Calculated properties

- MgCdSn2As4 (I-4): PET-OMat-S+D3(BJ) (machine-learned potential) G_H 20.70 GPa, Young's modulus (Voigt–Reuss–Hill average) 54.69 GPa, elastic constant C11 67.50 GPa, elastic constant C12 43.22 GPa, elastic constant C13 42.59 GPa, elastic constant C33 67.05 GPa
- WMoSe2Te2 (P3m1), +1.5% (0001) biaxial strain: rVV10 perpendicular strain ε_⊥ along the (0001) normal -0.781 %
- InGa2AlO6 (Cm): r2SCAN orientationally averaged effective hole mass (harmonic average) 5.657 m0
- WMoS2Se2 (P-6m2), -0.5% biaxial strain in the (0001) plane: LDA calculated band-gap energy 0.8 eV; vs expt.: WMoS2Se2 (alloy, P63/mmc): optical gap 1.74 eV (nanostructure, UV-Vis absorbance)
- PbFCl-type lanthanum fluoride sulfide: PBEsol atomic volume 18 Å^3/atom; vs expt.: volume 18.96 Å³/atom (diffraction)
- D03 TaW3: PBE lowest optical phonon frequency at Γ (imaginary shown as negative) 172.9 1/cm
- In2AlPAs2 (Cm): LDA average electron effective mass 0.05 m0
- TaNb2N3 (P21/m), ε = +2% along [001], all other strain components zero: PBEsol calculated band-gap energy 0.0 eV